Computed values

Task: estimate the PET-OMAD-S (machine-learned potential) result for Mo2 Ti1 in Fmmm, orthorhombic (-1% strain applied along the [010] axis).
Answer: cell volume per atom 15.3 Å^3/atom

Q: What does rev-vdW-DF2 give for Mo2S3Te in P-3m1 (remark: doubtful: it includes the strain energy of another functional's geometry)?
A: The formation energy is -0.74 eV/atom.

Task: estimate the MACE-MPA-0 (machine-learned potential) result for Ca1 Cr1 Lu2 O6 in R-3, rhombohedral.
Answer: lowest zone-centre optic mode frequency (negative when imaginary) 122.8 cm-1

Task: estimate the r2SCAN result for Zr2NbSiO8 in Cmmm (remark: doubtful).
Answer: D(E) averaged from about 0.4 eV below to about 0.4 eV above EF 0.214 states/eV per atom

Task: estimate the r2SCAN result for Al2 Ga1 N4 Sc1 in P-42m, tetragonal (+0.8% isotropic strain within the (001) plane).
Answer: computed smallest direct gap 3.926 eV

Q: What does rev-vdW-DF2 give for O2 Pb1 Zn1 in P4mm, tetragonal (+2.4% [110] uniaxial strain, lateral dimensions fixed) (remark: doubtful)?
A: The electron effective mass m* is 0.70 m0.

Q: What does PET-OMat-S (machine-learned potential) give for Ag1 Al5 Ti2 in P2, monoclinic?
A: The lowest zone-centre optic mode frequency (negative when imaginary) is 54.10 cm-1.

Task: estimate the LDA result for B5 N6 Sb1 in P-6m2, hexagonal.
Answer: D(E) averaged from about 0.4 eV below to about 0.4 eV above EF 0.155 states/eV per atom

Q: What does PBEsol give for Al1 In1 Mg1 O4 in R3m, rhombohedral?
A: The elastic tensor component C13 is 113.9 GPa, the elastic tensor component C33 is 264.9 GPa, the elastic tensor component C44 is 69.46 GPa, the Poisson's ratio (Voigt–Reuss–Hill average) is 0.322, the longitudinal acoustic velocity (polycrystalline average) is 7.229 km s⁻¹ and the isotropic aggregate VS is 3.703 km s⁻¹.

Task: estimate the PW91 result for Co2 Ni3 Si10 in I4/mmm, tetragonal (under an applied pressure of 6 GPa).
Answer: D(E) averaged from about 0.4 eV below to about 0.4 eV above EF 0.165 states/eV per atom

Q: What does PBEsol give for Ge1 O8 Ti3 in P2, monoclinic?
A: The hole effective mass (harmonic mean over directions) is 1.728 m0.

Task: estimate the PBE result for GeSi2N4 in R3m.
Answer: cell volume per atom 9.0 Å^3/atom

Q: What does PBEsol give for barium iron tantalate in P4/mmm, tetragonal (under an applied pressure of 6 GPa)?
A: The volumetric change is -4.045 %.

Q: What does PBE give for MgCu2-type YFe2 (-4.5% biaxial strain in (111), no Poisson relaxation)?
A: The ⟨dNN⟩ is 2.612 angstrom, the smallest first-neighbour distance of yttrium is 2.886 angstrom and the longest Y bond length in the first coordination shell is 3.123 angstrom.

Q: What does PBEsol give for Al2 As1 Ga1 P2 in Imm2, orthorhombic (shear strain of +1.5% between the [001] and [100] directions)?
A: The ⟨dNN⟩ is 2.376 angstrom, the smallest first-neighbour distance of phosphorus is 2.363 angstrom and the longest P bond length in the first coordination shell is 2.384 angstrom.

Task: estimate the PBE result for NaLiB2O4 in I-4 (-3.6% uniaxial strain along [110]).
Answer: cell volume per atom 8.0 Å^3/atom

Task: estimate the PET-OMat-S (machine-learned potential) result for AgCrS2 in R3m.
Answer: Voigt–Reuss–Hill shear modulus 27.99 GPa, Young's modulus (Voigt–Reuss–Hill average) 74.52 GPa, elastic tensor component C11 109.7 GPa, elastic tensor component C12 40.90 GPa, elastic tensor component C13 55.91 GPa and elastic tensor component C33 152.3 GPa

Q: What does LDA give for Pt1 S4 Sn1 in P2/m, monoclinic?
A: The hole effective mass (harmonic mean over directions) is 0.460 m0.

Q: What does LDA give for CuPt-ordered InAs0.5Sb0.5 (-0.8% isotropic strain within the (11-20) plane) (remark: doubtful)?
A: The D(E) averaged from about 0.2 eV below to about 0.2 eV above EF is 0.028 states/eV per atom.

In experiments on YSb (Fm-3m) at ambient pressure, a = 6.165 Å (diffraction) and the density is 5.97 g/cm³ (298 K).
Q: What does PBEsol give for rock-salt YSb in Fm-3m (at 4.5 GPa)?
A: The length of lattice vector a is 5.995 angstrom, the mass density is 6.495 g cm⁻³, the ⟨dNN⟩ is 2.997 angstrom, the smallest first-neighbour distance of yttrium is 2.997 angstrom, the longest Y bond length in the first coordination shell is 2.997 angstrom and the volumetric change is -5.933 %.

Task: estimate the PBE result for CdZnW2O8 in P2 (-0.8% uniaxial strain along [001]).
Answer: longest W bond length in the first coordination shell 2.121 angstrom and average transverse strain 0.374 %

Task: estimate the LDA result for Al2 Ge2 O5 in P-3m1, trigonal.
Answer: formation energy -2.00 eV/atom

Task: estimate the r2SCAN result for ordered Sn0.25Ge0.75 in P-3m1, trigonal (+1.6% isotropic strain within the (0001) plane).
Answer: computed bandgap 0.00 eV

Q: What does r2SCAN give for a freestanding sheet of Bi1 Mn2 P1 S6?
A: The D(E) averaged from about 0.2 eV below to about 0.2 eV above EF is 0.304 states/eV per atom, the spin polarization near EF is 100 % and the highest spin magnetic moment among all atomic sites is 3.832 μB.